DFT results

1. Au2In3Pd (R3m): DFT (PBE) V/N 23 A^3/atom
2. LaMg2 (P63/mmc): DFT (PBEsol) V/N 27 A^3/atom; vs measured: LaMg2 (Fd-3m): volume = 28.14 Å³/atom (diffraction)
3. HfGeO4 (I41/a): SevenNet-0+D3(BJ) (machine-learned potential) lowest optical-branch frequency at the BZ center (negative for an imaginary mode) 124.3 cm⁻¹
4. SrSeS (Cc): DFT (LDA) harmonic mean of the directional hole effective masses 1.090 m0, GH 20.21 GPa, modulus of elasticity (Hill average) 53.16 GPa
5. ILaS4Sc2 (P4/mmm): DFT (PBEsol) harmonic mean of the directional hole effective masses 0.609 m0, GH 14.51 GPa, modulus of elasticity (Hill average) 39.97 GPa, C11 88.82 GPa, C12 56.06 GPa
6. double perovskite BYNO, on the lattice of Ba2ScNbO6: DFT (PBE) lowest optical-branch frequency at the BZ center (negative for an imaginary mode) -105.5 cm⁻¹, ε∞ (isotropic average) 4.829, isotropically averaged refractive index n(λ → ∞) 2.197, birefringence (ne − no) 0.000
7. hexagonal tungsten disilicide (P6222), -3.6% biaxial strain in the (0001) plane: DFT (PBE) lattice strain perpendicular to the (0001) planes 2.725 %
8. Sb2SnTe4, 2D sheet, +1.6% biaxial strain in its plane: DFT (LDA) electron affinity (EA) 4.7 eV